First-principles data

According to BEEF-vdW, hexagonal rhenium diboride has a volume of 9.2 Å³ per atom. In experiments on it, the volume is 9.08 Å³/atom (diffraction). According to revPBE+D3, β-germanium disulfide has a volume of 24.3 Å³ per atom. In the lab, it shows a volume of 25.78 Å³/atom (diffraction). At the RPBE level, molybdenum tribromide (MoBr3) in Pmmn (remark: it relaxed far from the starting structure) shows a volume of 44.9 Å³ per atom. In the lab, it shows a volume of 28.70 Å³/atom (298 K, diffraction). At the r²SCAN+rVV10 level, gold(III) chloride (AuCl3) in P2_1/c shows a volume of 25.6 Å³ per atom. In experiments on it, the volume is 26.81 Å³/atom (diffraction). According to r²SCAN+D3, Ga4SnSe7 in Pc (remark: D3 may have made this false) has a volume of 26.5 Å³ per atom. When it is measured, the volume is 26.25 Å³/atom (293 K, diffraction). According to LAK, tungsten (W) has a volume of 16.4 Å³ per atom. In the lab, W (Im-3m) shows a volume of 15.85 Å³/atom (298 K, diffraction). At the r²SCAN+D3 level, hexagonal Mn3Ge shows a volume of 13.3 Å³ per atom. According to HSE06, rock-salt BaSe in Fm-3m has a volume of 36.5 Å³ per atom. Experiment gives it a volume of 35.94 Å³/atom (diffraction). At the optB88-vdW level, antifluorite Mg2Sn in Fm-3m shows a volume of 26.0 Å³ per atom. In experiments on Mg2Sn (Fm-3m), the volume is 25.80 Å³/atom (diffraction). According to optB86b-vdW, C15 cerium dialuminide has a volume of 20.7 Å³ per atom. As measured, it has a volume of 21.74 Å³/atom (diffraction). At the HSEsol level, KGaSnSe4 in I222 shows a volume of 30.8 Å³ per atom. According to AM05, Sc2Co in I4/mcm has a volume of 17.9 Å³ per atom. Experimentally, it has a volume of 19.04 Å³/atom (diffraction). According to LAK, cadmium tin phosphide chalcopyrite has a volume of 26.7 Å³ per atom. At the optB86b-vdW level, Ca3WO6 in P21/c shows a volume of 12.8 Å³ per atom. In experiments on Ca3WO6 (P21/c), the volume is 12.91 Å³/atom (diffraction). According to revPBE, cubic aluminum nitride in F-43m has a volume of 10.8 Å³ per atom. In the lab, AlN (P63mc) shows a volume of 10.43 Å³/atom (diffraction). According to HSEsol, NbSbO4 in Pna21 has a volume of 13.2 Å³ per atom. When it is measured, the volume is 13.47 Å³/atom (diffraction). According to B3LYP, half-Heusler TiCoSn has a volume of 18.2 Å³ per atom. In experiments on TiCoSn (F-43m), the volume is 18.08 Å³/atom (diffraction). According to PET-OMat (a learned potential that was trained on PBE), at its own relaxed structure and not DFT's, tetragonal potassium superoxide in I4/mmm has a volume of 17.9 Å³ per atom. Experiment gives it a volume of 18.16 Å³/atom (diffraction). At the LAK level, orthorhombic gadolinium aluminate shows a volume of 10.6 Å³ per atom. Measurements on it find a volume of 10.38 Å³/atom (295 K, diffraction). At the r²SCAN0 level, forsterite (magnesium orthosilicate) in Pnma shows a volume of 10.1 Å³ per atom. When Mg2SiO4 (Pnma) is measured, the volume is 10.31 Å³/atom (77 K, diffraction). According to HSE06, cubic Laves phase HfCo2 has a volume of 14.9 Å³ per atom. When it is measured, the volume is 13.68 Å³/atom (diffraction). According to BLYP, FeGe2 in I4/mcm has a volume of 15.5 Å³ per atom. At the vdW-DF3-opt2 level, scheelite-type lead tungstate shows a volume of 15.1 Å³ per atom. As measured, it has a volume of 14.91 Å³/atom (diffraction). According to HSEsol, beta-potassium hexafluoroaluminate has a volume of 14.9 Å³ per atom.